Simulation summary

Rh₂Ge₃Te₃ (R-3, #148)
functional: r²SCAN
magnetization M: 0.00 Bohr magnetons per atom

K₃GdF₆ (P2₁/c, #14)
functional: r²SCAN
heat of formation: -3.53 eV per atom

Ca3Ta2Mo2O12 (Pm)
functional: r2SCAN+U
heat of formation: -2.97 eV per atom

CsLiFeS₂ (C2/m, #12)
functional: r²SCAN
density: 3.74 g/cm^3
energy above the lowest-energy combination of other phases: 13 meV per atom
cohesive energy: 3.74 eV per atom

Nd2NiRuO6 (P21/c), double counting: following, kelvin: 1200
functional: PBEsol+DMFT at 1200 K
remark: 4f levels left out
proportion of states on the magnetic ions at the poorer edge of the DMFT band gap, defined as 0 if the gap is absent or set by a broad band: 64 %

perovskite barium tin oxide
functional: PBE
heat of formation: -2.17 eV per atom

Cs₃CrF₅ (P4/mmm, #123)
functional: r2SCAN+U
mean atomic volume: 21.5 Å³ per atom

Cs₆CoSe₂Br₅ (I-4m2, #119)
functional: r²SCAN
maximum local moment m_max: 2.28 μ_B
spontaneous magnetization: 0.00 T
magnitude of the spin polarisation P at the Fermi energy: 0.0 %
energy of the lowest non-ferromagnetic order relative to the ferromagnetic state: -187.6 meV per magnetic atom

Tl₃CrBrCl₄ (C2, #5)
functional: r2SCAN+U+rVV10
magnetization M: 0.00 Bohr magnetons per atom

ThScSi (I4/mmm)
functional: r²SCAN
heat of formation: -0.64 eV per atom

MgTiNbSn (Ama2, #40)
functional: r²SCAN
mean atomic volume: 19.0 Å³ per atom

BeSiO₃ (R-3c, #167)
functional: r²SCAN
heat of formation: -2.75 eV per atom

dibarium ferrite (Pmna, #53)
functional: r2SCAN+rVV10
maximum local moment m_max: 3.51 μ_B
spontaneous magnetization: 0.00 T
energy of the lowest non-ferromagnetic order relative to the ferromagnetic state: -363 meV per magnetic atom
measured: BaFeO2.5 (monoclinic vacancy-ordered perovskite, P21/c): ordered moment = 3.8 μB (for Fe, 300 K, neutron powder diffraction)

NaNiO2 (C2/c)
functional: r2SCAN+U
heat of formation: -1.34 eV per atom

BiNi3O6 (C2/m)
functional: r2SCAN+rVV10
maximum local moment m_max: 1.08 μ_B
spontaneous magnetization: 0.30 T
energy of the lowest non-ferromagnetic order relative to the ferromagnetic state: 18 meV per magnetic atom

TlBaLuF6 (P-6)
functional: r²SCAN
mean atomic volume: 15.3 Å³ per atom